Simulation summary

Q: What does r2SCAN give for BaCu4S3 (space group No. 63)?
A: The pressure derivative of the band gap is -36.6 meV/GPa, the calculated derivative of the band gap with respect to ln V is 2.48 eV, the calculated volume deformation potential of the minimum direct band gap is 1.28 eV and the bulk modulus −V(∂P/∂V) is 67.7 GPa.

Task: estimate the r2SCAN+rVV10 result for MnGeS3 (space group P21/c).
Answer: pressure derivative of the band gap -72.7 meV/GPa, calculated derivative of the band gap with respect to ln V 1.15 eV, calculated volume deformation potential of the minimum direct band gap 2.19 eV, logarithmic volume derivative of the magnetic moment 0.06 and bulk modulus −V(∂P/∂V) 15.8 GPa

Task: estimate the r2SCAN+rVV10 result for SrAu2SnS4 (space group I222).
Answer: pressure derivative of the band gap -182 meV/GPa, calculated derivative of the band gap with respect to ln V 5.73 eV, calculated volume deformation potential of the minimum direct band gap 5.10 eV and bulk modulus −V(∂P/∂V) 31.5 GPa

Task: estimate the r2SCAN+U result for RbMnVO4 (space group No. 173).
Answer: pressure derivative of the band gap -71.3 meV/GPa, calculated derivative of the band gap with respect to ln V 2.32 eV, calculated volume deformation potential of the minimum direct band gap 2.32 eV, logarithmic volume derivative of the magnetic moment 0.01 and bulk modulus −V(∂P/∂V) 32.6 GPa

Task: estimate the r2SCAN+rVV10 result for RhPCl2 (space group No. 156).
Answer: pressure derivative of the band gap -26.8 meV/GPa, calculated derivative of the band gap with respect to ln V 0.98 eV, calculated volume deformation potential of the minimum direct band gap 0.73 eV and bulk modulus −V(∂P/∂V) 36.7 GPa

Q: What does r2SCAN+U give for Fe2AlO4 (space group I-4m2)?
A: The pressure derivative of the band gap is 1.2 meV/GPa, the calculated derivative of the band gap with respect to ln V is -0.24 eV, the calculated volume deformation potential of the minimum direct band gap is -0.29 eV, the logarithmic volume derivative of the magnetic moment is 0.05 and the bulk modulus −V(∂P/∂V) is 208 GPa.

Q: What does r2SCAN+rVV10 give for C10H14N8NiO2 (space group No. 12)?
A: The pressure derivative of the band gap is -141 meV/GPa, the calculated derivative of the band gap with respect to ln V is 2.63 eV, the calculated volume deformation potential of the minimum direct band gap is 0.60 eV, the logarithmic volume derivative of the magnetic moment is 0.00 and the bulk modulus −V(∂P/∂V) is 18.6 GPa.

Task: estimate the r2SCAN result for K6Na14MgTl18 (space group No. 200).
Answer: pressure derivative of the band gap 0.5 meV/GPa, calculated derivative of the band gap with respect to ln V -0.01 eV and bulk modulus −V(∂P/∂V) 18.9 GPa

Task: estimate the r2SCAN result for Zr2TiPt4Sb4 (space group No. 121).
Answer: pressure derivative of the band gap 18.2 meV/GPa, calculated derivative of the band gap with respect to ln V -2.30 eV, calculated volume deformation potential of the minimum direct band gap -0.98 eV and bulk modulus −V(∂P/∂V) 127 GPa

Q: What does r2SCAN+rVV10 give for C12H6N4O2Zn (space group No. 7)?
A: The pressure derivative of the band gap is -150 meV/GPa, the calculated derivative of the band gap with respect to ln V is 2.91 eV, the calculated volume deformation potential of the minimum direct band gap is 2.67 eV and the bulk modulus −V(∂P/∂V) is 19.4 GPa.

Task: estimate the r2SCAN result for ZnTiTeO6 (space group No. 163).
Answer: pressure derivative of the band gap 5.4 meV/GPa, calculated derivative of the band gap with respect to ln V -0.74 eV and bulk modulus −V(∂P/∂V) 136 GPa

Task: estimate the r2SCAN+rVV10 result for C7H8ClNO6 (space group P-1).
Answer: pressure derivative of the band gap -126 meV/GPa, calculated derivative of the band gap with respect to ln V 1.92 eV, calculated volume deformation potential of the minimum direct band gap 1.52 eV and bulk modulus −V(∂P/∂V) 15.2 GPa

Task: estimate the r2SCAN result for Sc(HPO4)(H2PO4)·H2O (space group No. 14).
Answer: pressure derivative of the band gap 42.9 meV/GPa, calculated derivative of the band gap with respect to ln V -1.04 eV, calculated volume deformation potential of the minimum direct band gap -1.04 eV and bulk modulus −V(∂P/∂V) 24.3 GPa

Task: estimate the r2SCAN result for Y3Ag4AsS8 (space group No. 166).
Answer: pressure derivative of the band gap -29.1 meV/GPa, calculated derivative of the band gap with respect to ln V 2.02 eV and bulk modulus −V(∂P/∂V) 69.3 GPa

Q: What does r2SCAN give for LiScS2 (space group R-3m)?
A: The pressure derivative of the band gap is -37.6 meV/GPa, the calculated derivative of the band gap with respect to ln V is 2.16 eV, the calculated volume deformation potential of the minimum direct band gap is -0.11 eV and the bulk modulus −V(∂P/∂V) is 57.5 GPa.

Q: What does r2SCAN+U give for Sr3LaV2O8 (space group No. 38)?
A: The pressure derivative of the band gap is -10.3 meV/GPa, the calculated derivative of the band gap with respect to ln V is 1.49 eV, the calculated volume deformation potential of the minimum direct band gap is 1.27 eV, the logarithmic volume derivative of the magnetic moment is 0.05 and the bulk modulus −V(∂P/∂V) is 144 GPa.

Q: What does r2SCAN give for La3YN4 (space group No. 13)?
A: The pressure derivative of the band gap is -47.1 meV/GPa, the calculated derivative of the band gap with respect to ln V is 6.32 eV and the bulk modulus −V(∂P/∂V) is 134 GPa.

Task: estimate the r2SCAN+rVV10 result for C12H8N4O (space group No. 43).
Answer: pressure derivative of the band gap -105 meV/GPa, calculated derivative of the band gap with respect to ln V 1.29 eV, calculated volume deformation potential of the minimum direct band gap 1.16 eV and bulk modulus −V(∂P/∂V) 12.3 GPa

Q: What does r2SCAN give for CaTa2N4 (space group Cmcm)?
A: The pressure derivative of the band gap is -15.6 meV/GPa, the calculated derivative of the band gap with respect to ln V is 3.33 eV, the calculated volume deformation potential of the minimum direct band gap is 2.84 eV and the bulk modulus −V(∂P/∂V) is 213 GPa.

Q: What does r2SCAN give for SrHfSi2O7 (space group No. 14)?
A: The pressure derivative of the band gap is 47.2 meV/GPa, the calculated derivative of the band gap with respect to ln V is -5.17 eV, the calculated volume deformation potential of the minimum direct band gap is -5.17 eV and the bulk modulus −V(∂P/∂V) is 110 GPa.

Q: What does r2SCAN+rVV10 give for NbP2Se6 (space group No. 1)?
A: The pressure derivative of the band gap is -69.9 meV/GPa, the calculated derivative of the band gap with respect to ln V is 1.24 eV, the calculated volume deformation potential of the minimum direct band gap is 0.32 eV, the logarithmic volume derivative of the magnetic moment is 0.25 and the bulk modulus −V(∂P/∂V) is 17.7 GPa.

Task: estimate the r2SCAN result for AgBiS2 (space group R-3m).
Answer: pressure derivative of the band gap -14.1 meV/GPa, calculated derivative of the band gap with respect to ln V 0.94 eV, calculated volume deformation potential of the minimum direct band gap 0.48 eV and bulk modulus −V(∂P/∂V) 66.8 GPa

Task: estimate the r2SCAN+rVV10 result for MgSbS2Cl (space group No. 12).
Answer: pressure derivative of the band gap 28.2 meV/GPa, calculated derivative of the band gap with respect to ln V -1.05 eV, calculated volume deformation potential of the minimum direct band gap -1.52 eV and bulk modulus −V(∂P/∂V) 37.3 GPa

Q: What does r2SCAN give for Ag2SiP2 (space group No. 122)?
A: The pressure derivative of the band gap is -41.1 meV/GPa, the calculated derivative of the band gap with respect to ln V is 3.87 eV, the calculated volume deformation potential of the minimum direct band gap is 4.13 eV and the bulk modulus −V(∂P/∂V) is 94.2 GPa.

Task: estimate the r2SCAN result for monoclinic strontium metaniobate.
Answer: pressure derivative of the band gap 8.6 meV/GPa, calculated derivative of the band gap with respect to ln V -1.01 eV, calculated volume deformation potential of the minimum direct band gap -1.01 eV and bulk modulus −V(∂P/∂V) 118 GPa

Task: estimate the r2SCAN+rVV10 result for C4H10N4Na2O7 (space group No. 2).
Answer: pressure derivative of the band gap 27.9 meV/GPa, calculated derivative of the band gap with respect to ln V -0.62 eV, calculated volume deformation potential of the minimum direct band gap -0.63 eV and bulk modulus −V(∂P/∂V) 22.3 GPa

Task: estimate the r2SCAN+U result for Ruddlesden-Popper Sr3Mn2O7.
Answer: pressure derivative of the band gap 29.4 meV/GPa, calculated derivative of the band gap with respect to ln V -4.46 eV, calculated volume deformation potential of the minimum direct band gap -4.46 eV, logarithmic volume derivative of the magnetic moment 0.43 and bulk modulus −V(∂P/∂V) 152 GPa

Q: What does r2SCAN+rVV10 give for MgHgSeS (space group No. 160)?
A: The pressure derivative of the band gap is 36.9 meV/GPa, the calculated derivative of the band gap with respect to ln V is -2.03 eV, the calculated volume deformation potential of the minimum direct band gap is -2.03 eV and the bulk modulus −V(∂P/∂V) is 55.1 GPa.

Q: What does r2SCAN+U give for MnBO3 (space group No. 2)?
A: The pressure derivative of the band gap is -9.5 meV/GPa, the calculated derivative of the band gap with respect to ln V is 1.48 eV, the calculated volume deformation potential of the minimum direct band gap is 2.75 eV, the logarithmic volume derivative of the magnetic moment is 0.21 and the bulk modulus −V(∂P/∂V) is 155 GPa.

Task: estimate the r2SCAN+rVV10 result for Na2Sn(OH)6 (sodium stannate trihydrate) (space group No. 148).
Answer: pressure derivative of the band gap 66.2 meV/GPa, calculated derivative of the band gap with respect to ln V -2.40 eV, calculated volume deformation potential of the minimum direct band gap -1.79 eV and bulk modulus −V(∂P/∂V) 36.2 GPa

Q: What does r2SCAN+rVV10 give for vacancy-ordered double perovskite Rb2SnBr6 (space group Fm-3m)?
A: The pressure derivative of the band gap is -128 meV/GPa, the calculated derivative of the band gap with respect to ln V is 2.18 eV, the calculated volume deformation potential of the minimum direct band gap is 2.18 eV and the bulk modulus −V(∂P/∂V) is 17.0 GPa.
As measured, Rb2SnBr6 (Fm-3m) has a bulk modulus of 13.3 GPa (Brillouin scattering / ultrasonics).

Task: estimate the r2SCAN+U result for LiCoAsO4 (space group Pnma).
Answer: pressure derivative of the band gap -10.6 meV/GPa, calculated derivative of the band gap with respect to ln V 0.99 eV, calculated volume deformation potential of the minimum direct band gap 0.99 eV, logarithmic volume derivative of the magnetic moment 0.04 and bulk modulus −V(∂P/∂V) 93.1 GPa